| Crystal | Symmetry | Theory | Remark | E_form [eV/atom] | experiment |
|---|---|---|---|---|---|
| W2Re2SeTe7 | Pm | PET-MAD-S 1.6 (machine-learned potential) | doubtful: it includes the strain energy of another functional's geometry | -0.12 | - |
| CsCu2F3 | Cmcm | PBEsol | - | -1.47 | - |
| LiCuIn2Te4 | I-4 | PBE | - | -0.45 | - |
| HfW2O6 | C2 | LDA | doubtful: it includes the strain energy of another functional's geometry | -2.44 | - |
| In5SbAs4 | Cm | PBE+SOC | doubtful: it includes the strain energy of another functional's geometry | -0.23 | - |
| indium monotelluride | P-6m2, no. 187 | PET-OMat-S+D3(BJ) (machine-learned potential) | - | -0.29 | InTe (I4/mcm): formation enthalpy -0.369 eV/atom (298.15 K, direct synthesis in a calorimetric bomb) |
| BaLi2S2 | P-3m1, no. 164 | PBE+D3(BJ) | - | -1.74 | - |
| Ti2CO | R-3m, no. 166 | MACE-MPA-0 (machine-learned potential) | - | -1.88 | - |